Calculated properties

Crystal, Symmetry, System, Functional, Remark, Result, lab value
Zr2NbMoS8, "Imm2, #44", -, HSE06+D3(BJ), -, formation energy -1.34 eV per atom, -
ordered Cd0.2Hg0.4Zn0.4S, "R3m, #160", under 8 GPa pressure, PBEsol, -, theoretical minimum direct energy gap 0.369 eV, -
Mg4MnSe4Te, "I-4, #82", -, r²SCAN, -, atomic volume 27.4 Å³/atom, -
TiPdAu6, "C2/m, #12", -, MS-B86bl, doubtful: it includes the strain energy of another functional's geometry, formation energy -0.25 eV per atom, -
Na2GeMoN4, "I-4, #82", -, PET-OMat-S (machine-learned potential), -, polycrystalline shear modulus in the Voigt-Reuss-Hill approximation 43.51 GPa; VRH-averaged elastic modulus E 110.2 GPa; elastic constant C11 138.1 GPa; elastic constant C12 34.99 GPa; elastic constant C13 62.86 GPa; elastic constant C33 108.2 GPa, -
Ti2Cu3, "P4/nmm, #129", (001) in-plane biaxial strain of +3.6%, MACE-MPA-0 (machine-learned potential), -, atomic volume 14.4 Å³/atom, unstrained Ti2Cu3 (P4/nmm): volume = 13.67 Å³/atom (diffraction)
Cd4Ag4Bi3Sb, "I4mm, #107", -, PET-OMAD-S (machine-learned potential), -, atomic volume 23.1 Å³/atom, -
Sc3GaAl2N6, "Cm, #8", under uniaxial strain of +0.8% in the [001] direction, HSE06, -, theoretical minimum direct energy gap 3.883 eV, -
SrCaRu2O6, C2/m, -, SevenNet-0 (machine-learned potential), -, polycrystalline shear modulus in the Voigt-Reuss-Hill approximation 54.25 GPa; VRH-averaged elastic modulus E 143.8 GPa; polycrystalline Poisson's ratio ν (Hill average) 0.325; longitudinal wave velocity of the polycrystalline aggregate 5.965 km s⁻¹; polycrystalline shear wave velocity 3.035 km s⁻¹; Debye characteristic temperature from elastic data 442.2 K, -
L12 PdCu3, -, "uniaxially strained by +1.5% along [110], zero transverse strain", r²SCAN, -, average nearest-neighbor distance ⟨d_NN⟩ 2.600 angstrom; shortest Pd–X distance (X in the first shell) 2.600 angstrom; longest Pd bond length in the first coordination shell 2.639 angstrom, -
CdZn2STe2, C222, -, PBEsol, -, Debye characteristic temperature from elastic data 230.6 K, -
Sc2CdGa2, "P4/mbm, #127", -, HISS, -, theoretical band gap E_g 0.00 eV, -
KLaSn2O6, "P4/mmm, #123", -, r²SCAN, -, formation energy -2.41 eV per atom, -
Cs2CaMn2Te4, C2/m, -, PBEsol, not the ground state, formation energy -0.75 eV per atom, -
Ta4Ru2NiAl9, "P4mm, #99", (001) in-plane biaxial strain of -3%, r²SCAN, -, DOS near E_F (about ±0.4 eV) 0.590 states/eV per atom; strain energy E_s 16.98 meV atom⁻¹; average in-plane stress (tensile positive) -6.278 GPa, -
BiI3-type FeCl3, -, -, HISS, not the ground state, maximum site-projected spin moment 4.228 μ_B, "ordered moment = 4.3 μB (for Fe, 4.2 K)"
Lu3CuGeS7, "P63, #173", under 7.5 GPa pressure, r²SCAN, -, atomic volume 18.0 Å³/atom, -
cubic KMnCl3, -, under 4 GPa pressure, PBEsol+DMFT, -, largest long-lived d-shell local moment in the paramagnetic state 4.815 μ_B; largest instantaneous d-shell moment m_inst 4.833 μ_B, -
Hf2MnS4, "C2/m, #12", -, PBEsol, -, atomic volume 17.9 Å³/atom, -
RbKZnTe, "F-43m, #216", -, optB88-vdW, -, theoretical minimum direct energy gap 1.770 eV, -
Ba6NiZn, "P-31c, #163", -, PBEsol, -, elastic constant C33 23.32 GPa; elastic constant C44 6.64 GPa; polycrystalline Poisson's ratio ν (Hill average) 0.263; longitudinal wave velocity of the polycrystalline aggregate 2.240 km s⁻¹; polycrystalline shear wave velocity 1.271 km s⁻¹; Debye characteristic temperature from elastic data 116.2 K, -
Ca2LaTaO6, R-3, -, r²SCAN, -, atomic volume 14.5 Å³/atom, -
Cu3N, Pm-3m, +1.8% shear strain between [001] and [110], r²SCAN, -, average nearest-neighbor distance ⟨d_NN⟩ 1.893 angstrom; shortest N–X distance (X in the first shell) 1.893 angstrom; longest N bond length in the first coordination shell 1.893 angstrom, -
SrMnP, "P4/nmm, #129", under 1.5 GPa pressure, HSE06, doubtful: the cell isn't fully relaxed, magnetic moment 1.29 μ_B/atom, -
C12H10CuN12, P-1, "+1.5% biaxial strain in the (001) plane, other dimensions held", PBEsol+DMFT, -, largest long-lived d-shell local moment in the paramagnetic state 0.719 μ_B; largest instantaneous d-shell moment m_inst 0.875 μ_B, -
Li2Ti7Nb6O30, "P3, #143", under uniaxial strain of -1.5% in the [1-100] direction, DD-PBE0, -, theoretical minimum direct energy gap 4.106 eV, -
Ti2ReIr2CoAl2, "P-4m2, #115", -, HSE06, doubtful, atomic volume 13.9 Å³/atom, -
ordered Ga2SiTe0.5Se0.5, "I-4, #82", under 4 GPa pressure, HSE06, -, theoretical minimum direct energy gap 1.492 eV, -
Ru8Ni, "I4/mmm, #139", -, PBEsol, -, K_0 326 GPa, -
Sc4NiIn3, "P4/mmm, #123", FM spin arrangement, PBEsol, -, DOS near E_F (about ±0.4 eV) 0.757 states/eV per atom; maximum site-projected spin moment 0.000 μ_B, -
Fe5CoAl2, "Pbam, #55", -, PBEsol+DMFT, -, largest long-lived d-shell local moment in the paramagnetic state 2.239 μ_B; largest instantaneous d-shell moment m_inst 2.555 μ_B, -
Cd2Be3S5, "I-4m2, #119", -, revTPSS, doubtful: it includes the strain energy of another functional's geometry, formation energy -0.80 eV per atom, -